L12 Pd3Ti (space group Pm-3m), uniaxial strain ∥ [001]: +1.6% / PBEsol / electrical resistivity at 300 K 12.2 μΩ cm
wurtzite ZnSe, 1 GPa / PBEsol / computed VBM–CBM gap 1.33 eV [measured: ZnSe (wurtzite, P63mc) at ambient pressure: band gap 2.8 eV]
tetragonal InCsSe2 (space group I4/mcm) / PET-OMAD-S (machine-learned potential) / elastic tensor component C44 8.76 GPa / VRH Poisson's ratio 0.258 / aggregate compressional wave velocity VP 2.562 km s⁻¹ / isotropic aggregate VS 1.463 km s⁻¹ / ΘD (elastic) 152.1 K
calcite-type CdCO3, 12 GPa / PET-OMAD-S (machine-learned potential) / atomic volume 10.3 A^3/atom [measured: CdCO3 (R-3c) at ambient pressure: volume 11.39 Å³/atom (diffraction)]
tetragonal AlTiN2 (space group P-4m2) / PBEsol / cell length a 3.169 Å / c-axis length 4.482 Å / density 3.794 g/cm³ / mean distance to the closest neighbouring atom 1.929 Å
rutile-type RhO2, 6 GPa / PBEsol / out-of-plane (c-axis) ρλ product 11.87 10⁻¹⁶ Ω m²
cubic InAu2Hf (space group Fm-3m) / PBEsol (remark: without LO-TO splitting) / highest Γ-point phonon frequency 129 cm-1
cristobalite-type BAsO4 (space group I-4) / PET-OMAD-S (machine-learned potential) / lowest Γ-point phonon frequency excluding acoustic modes (imaginary reported as negative) 204.9 cm-1 / lattice thermal conductivity at 300 K, averaged over x, y and z 44.23 W m⁻¹ K⁻¹ / κph(300 K) perpendicular to the c axis 46.97 W m⁻¹ K⁻¹ / phonon thermal conductivity along the c-axis at 300 K 38.74 W m⁻¹ K⁻¹ / Tr(κL)/3 at 300 K with zero isotopic mass variance 44.37 W m⁻¹ K⁻¹